We ran r²SCAN on thiospinel CuIr2S4 (space group Fd-3m) and found that its smallest eigenvalue of the plasma frequency tensor is 2.26 eV, its solar absorption efficiency of a flat surface is 65 %, its daylight transmittance at a film thickness of 200 nm is 1 % and its plasma frequency anisotropy ωp,mid/ωp,max along the principal axes is 1.
We ran r²SCAN on tetragonal Mo₂AlSi₃ (space group P4mm) and found that its crystal density is 6.08 g/cm^3, its formation energy with respect to competing phases is 38 meV per atom, its cohesive energy per atom is 5.22 eV per atom and its DOS at the Fermi level is 0.43 per eV per atom.
When trigonal ThRu₂P₂ (space group P-3m1) is calculated with PBEsol, the net magnetization is 0.00 μB per atom.
When orthorhombic Ba₂CaLaSb₂ (space group Immm) is calculated with r2SCAN+rVV10, the mean atomic volume is 37.9 Å3/atom.
When CsTlCO3 (space group P3m1) is calculated with r²SCAN, the crystal density is 5.17 g/cm^3, the formation energy with respect to competing phases is 56 meV per atom and the cohesive energy per atom is 4.65 eV per atom.
We ran r²SCAN on orthorhombic NaCaAs (space group Pnma) and found that its calculated bandgap energy is 1.75 eV.
We ran r2SCAN+rVV10 on tetragonal CsPb₂ClF₄ (space group P4mm) and found that its mean atomic volume is 21.4 Å3/atom.
When triclinic LiCu₅Be(BF₄)F₁₂ (space group P-1) is calculated with r2SCAN+rVV10, the mean atomic volume is 10.9 Å3/atom.
We ran r²SCAN on AcRu2In2B (space group P3) and found that its net magnetization is 0.00 μB per atom.
When monoclinic GaBO₂Te (space group C2) is calculated with r²SCAN, the ΔHf is -1.67 eV per atom.
When hexagonal NaCuP (space group P6₃/mmc) is calculated with r²SCAN (remark: the magnetic order is undecided), the net magnetization is 0.07 μB per atom.
When orthorhombic Ti₂Nb₂CuGe (space group F222) is calculated with PBEsol, the mean atomic volume is 15.8 Å3/atom.
We ran DD-r2SCANH with spin-orbit coupling on cubic AgBiS₂ (space group Fd-3m) and found that its calculated bandgap energy is 0.84 eV. Experimentally, AgBiS2 (alloy, Fm-3m) has a band gap of 0.98 eV (295 K, UV-Vis-NIR absorption).
We ran PBE on orthorhombic SrInAl (space group Pnma) and found that its net magnetization is 0.00 μB per atom.
When orthorhombic Ca₂Au₃Sb (space group Pmm2) is calculated with r²SCAN, the ΔHf is -0.79 eV per atom.
When Tl2Si4O9 (space group P63/m) is calculated with r²SCAN, the crystal density is 5.89 g/cm^3 and the cohesive energy per atom is 5.76 eV per atom.
We ran r2SCAN+U, averaged at 300 K on cubic CdNiO₂ (space group Fd-3m) and found that its average hole effective mass is 0.97 m₀.
We ran r2SCAN+rVV10 on rhombohedral RbGdS₂ (space group R-3m) and found that its ΔHf is -2.14 eV per atom.
We ran r²SCAN on rhombohedral EuNbN₂ (space group R-3m) and found that its maximum local magnetic moment is 6.47 Bohr magnetons, its net magnetization is 0.00 T, its abs(P(EF)) is 0.0 % and its E(lowest non-FM order) − E(FM) is -9 meV per magnetic atom.
When monoclinic Li₂AuPS₄ (space group C2) is calculated with DD-r2SCANH with spin-orbit coupling, the calculated bandgap energy is 3.11 eV.
We ran r²SCAN on tetragonal SrAl₄ (space group I4/mmm) and found that its product λ⟨ω²⟩ of EPC constant and mean square phonon frequency is 171 meV² and its logarithmic average phonon frequency ω_log in r2SCAN is 15.4 meV.
When monoclinic SrSbS₂F (space group P2₁/m) is calculated with r2SCAN+rVV10, the calculated Kane energy EP of the lowest direct interband transition is 1.55 eV.
When hexagonal SnNbS₂ (space group P6₃/mmc) is calculated with optB86b-vdW, the crystal density is 5.48 g/cm^3, the formation energy with respect to competing phases is -31 meV per atom and the DOS at the Fermi level is 0.29 per eV per atom. Experimentally, SnNbS2 (P63/mmc) has a density of 5.51 g/cm³ (X-ray density, X-ray powder diffraction).
We ran r2SCAN+rVV10 on orthorhombic NaTlO (space group Pnma) and found that its shear modulus of elasticity is 10.5 GPa and its Young modulus is 28.7 GPa.
When K2Pd3O4 (space group R-3m) is calculated with PBEsol, the net magnetization is 0.00 μB per atom.
When LiCeGe (space group P-62m) is calculated with r²SCAN, the crystal density is 5.29 g/cm^3, the formation energy with respect to competing phases is -58 meV per atom, the cohesive energy per atom is 3.87 eV per atom and the DOS at the Fermi level is 0.29 per eV per atom.
When rock-salt MnTe (space group Fm-3m) is calculated with r2SCAN+rVV10, the bulk modulus is 58 GPa. Measurements on MnTe (P63/mmc) find a bulk modulus of 54 GPa.
We ran r²SCAN on orthorhombic Cs₂ZnBr₄ (space group Pnma) and found that its electronic dielectric constant is 2.90.
We ran HSE06 on monoclinic RbAc₂CuTeSe₃ (space group Cc) and found that its calculated bandgap energy is 2.54 eV.
When rhombohedral Lu₂OH₂I₂ (space group R3m) is calculated with r2SCAN with spin-orbit coupling, the bandgap computed using r2SCAN with SOC is 2.42 eV.
We ran r²SCAN on C15 YFe2 (space group Fd-3m) and found that its ΔHf is 0.04 eV per atom.
When monoclinic Ta₂O₃BrCl₃ (space group Cm) is calculated with r2SCAN+D4 (remark: without LO-TO splitting), the maximum zone-center phonon frequency (no LO-TO splitting) is 826 cm⁻¹.